Calculated properties

At the PBEsol level, Ti8CoPd3 [P4/mmm] (+1% biaxial strain in the (110) plane) shows a mean atomic volume of 15.3 Å³ per atom. According to HSE06, K$_2$NaAg$_3$C$_6$ [No. 12] has a mean atomic volume of 23.0 Å³ per atom. At the PET-MAD-S 1.6+D3(BJ) (machine-learned potential) level, As2S3 [P-1] shows a mean atomic volume of 24.7 Å³ per atom. Experimentally, it has a volume of 24.42 Å³/atom (diffraction). At the PET-OMAD-S (machine-learned potential) level, PdAu [R-3m] (+3% biaxial strain in the (11-20) plane) shows a mean atomic volume of 16.2 Å³ per atom.